1. diiron silicide (Fe2Si) [#194], at 6 GPa: DFT-PBEsol cell volume per atom 11 Å3/atom
2. Cu2SnS3 [Cc], -2% biaxial strain in the (001) plane: DFT-PBEsol cell volume per atom 19 Å3/atom; vs experimental value: unstrained Cu2SnS3 (Cc): volume 20.06 Å³/atom (293 K, diffraction)
3. B2 nickel monoaluminide, -2% uniaxial strain along [111]: PW91 cell volume per atom 12 Å3/atom; vs experimental value: unstrained NiAl (Pm-3m): volume 11.96 Å³/atom (diffraction)
4. 2H-tungsten(IV) selenide [#194], +0.8% biaxial strain in the (0001) plane: GFN1-xTB (tight binding) cell volume per atom 19 Å3/atom; vs experimental value: unstrained WSe2 (P63/mmc): volume 20.26 Å³/atom (diffraction)
5. SrNi2C2 [#70]: DFT-PBE cell volume per atom 12 Å3/atom
6. InAu7O4 [#12]: TPSS cell volume per atom 19 Å3/atom
7. Li2TaNbO6 [R-3], +1% uniaxial strain along [11-20]: MACE-MPA-0 (machine-learned potential) cell volume per atom 11 Å3/atom
8. MoSSe [#187]: PET-OMat-S+D3(BJ) (machine-learned potential) cell volume per atom 19 Å3/atom
9. HfNb2C3 [#12], C2/m order with 44% unlike pairs: DFT-PBE cell volume per atom 12 Å3/atom
10. TiV2W3N6 [Imm2], +3% uniaxial strain along [001]: MACE-MPA-0 (machine-learned potential) cell volume per atom 10 Å3/atom
11. FeMn2SnO6 [#146]: BLYP (remark: not the ground state) cell volume per atom 12 Å3/atom
12. Pt5SSe6Te3 [#156], +1% biaxial strain in the (0001) plane: rev-vdW-DF2 cell volume per atom 22 Å3/atom
13. dicobalt silicide (Co2Si) [#194], at 10 GPa: GFN1-xTB (tight binding) cell volume per atom 10 Å3/atom; vs experimental value: Co2Si (Pnma) at ambient pressure: volume 10.89 Å³/atom (diffraction)
14. HfMoCN [#156]: DFT-PBE cell volume per atom 11 Å3/atom
15. beta-GaAlO3, -1.6% uniaxial strain along [100]: CHGNet 0.3.0+D3(BJ) (machine-learned potential) cell volume per atom 10 Å3/atom
16. LaMnSn2 [#63]: DFT-PBE cell volume per atom 25 Å3/atom